r2SCAN run on indium monosulfide (InS) [Pnnm], under +3.38% shear between [010] and [100] finished: strong optical absorption onset E_onset at 10 μm⁻¹ = 2.288 eV, reflectivity R(λ = 589 nm) = 30.84 %, refractive index n (λ = 589 nm) = 3.497, k (589 nm) = 0.059, refractive index n (λ = 193 nm) = 1.760, k (193 nm) = 1.895
LDA run on CdHgSeTe [Pmm2] (remark: doubtful: it includes the strain energy of another functional's geometry) finished: enthalpy of formation = -0.29 eV/atom
HSE06 run on TiMo2SnS8 [P2/m], external pressure of 4 GPa finished: mean density of states in a window of roughly ±0.4 eV centred on EF = 0.176 states/eV per atom
PET-OMAD-S (machine-learned potential) run on In4BP5 [R3m] finished: elastic stiffness coefficient c44 = 29.04 GPa, Poisson's ratio from the Hill-averaged bulk and shear moduli = 0.329, theoretical Vickers hardness (Hv, empirical model) = 4.116 GPa, isotropic aggregate VP = 4.831 km/s, isotropic aggregate VS = 2.437 km/s, Debye temperature from elastic constants = 287.7 K
r2SCAN run on Nb3B4 [Immm] finished: enthalpy of formation = -0.84 eV/atom
rev-vdW-DF2 run on LiSbS [P21/m] finished: GH = 19.58 GPa, Young's modulus (Voigt–Reuss–Hill average) = 48.42 GPa, Poisson's ratio from the Hill-averaged bulk and shear moduli = 0.236, isotropic aggregate VP = 3.841 km/s, isotropic aggregate VS = 2.257 km/s, Debye temperature from elastic constants = 261.4 K
HSE06 run on BaSiF6 [R-3] finished: calculated bandgap energy = 9.79 eV
SevenNet-l3i5 (machine-learned potential) run on tausonite (strontium titanate), (111) biaxial strain, ε = -1.2% finished: mean atomic volume = 12.1 Å³/atom [experiment: unstrained SrTiO3 (Pm-3m): volume 11.85 Å³/atom (diffraction)]
HSE06 run on Ni2SSe2 [R-3m], at 6 GPa finished: calculated bandgap energy = 0.00 eV
LDA run on RbMgAs [P4/nmm] finished: CBM effective mass = 0.13 m0
PBEsol run on Y2Zn2Cd [P4/mbm] (remark: doubtful) finished: mean density of states in a window of roughly ±0.2 eV centred on EF = 0.896 states/eV per atom
HSEsol run on GeSe3 [P21/m] finished: calculated smallest valence-to-conduction band gap at the same k-point = 0.498 eV
PBEsol run on Mg2ScSbO6 [R3] (remark: without LO-TO splitting) finished: ω_max(Γ) = 704 cm^-1
PBEsol run on Heusler FeCo2Ge, (001) biaxial strain, ε = +1% finished: magnetization M = 1.34 μB per atom [experiment: unstrained FeCo2Ge (full-Heusler, Fm-3m): saturation moment per atom 1.385 μB]
RPA@r2SCAN run on NbMoC2 [P-6m2] finished: total-energy difference E − E(ordered P-62m) = -5.719 meV per atom
MACE-MPA-0 (machine-learned potential) run on CoCu3In4 [P4/mmm] (remark: doubtful: it relaxed to a cell whose proportions differ from the given one's by over 8%) finished: incompressibility = 86 GPa
PET-OMAD-S (machine-learned potential) run on Hg4SrAs2 [R-3m], ε = -2.4% along [11-20], all other strain components zero finished: energy difference ΔE with respect to the unstrained lattice = 2.342 meV per atom, σ_uniaxial (tensile > 0) = -1.380 GPa
r2SCAN run on Sr4CrFeO6 [C2/m], uniaxial [001] strain of -1.6% finished: maximum first-shell bond length around strontium = 2.650 angstrom, mean transverse strain ε_trans = 0.467 %
r2SCAN run on FeCo9Pt2 [P3m1], (11-20) biaxial strain, ε∥ = +3%, ε⊥ = 0 finished: mean density of states in a window of roughly ±0.4 eV centred on EF = 0.797 states/eV per atom, spin polarisation of the electronic states near the Fermi level = -66.02 %, maximum local spin moment = 3.126 Bohr magnetons
MS-B86bl run on CaFeSb2 [P4/nmm] finished: mean density of states in a window of roughly ±0.2 eV centred on EF = 0.492 states/eV per atom, maximum local spin moment = 2.618 Bohr magnetons
MACE-MPA-0 (machine-learned potential) run on Sc4PdPt3 [R-3m] finished: mean atomic volume = 17.9 Å³/atom
DD-r2SCANH run on Mg2Nb2O7 [C2/m] finished: calculated smallest valence-to-conduction band gap at the same k-point = 6.351 eV, median optical transition energy = 11.05 eV
PBEsol run on MgNi2 [Pnma] finished: incompressibility = 129 GPa
HSE06 run on Sc2Ru3Co [R-3m] (remark: doubtful: it includes the strain energy of another functional's geometry) finished: enthalpy of formation = -0.41 eV/atom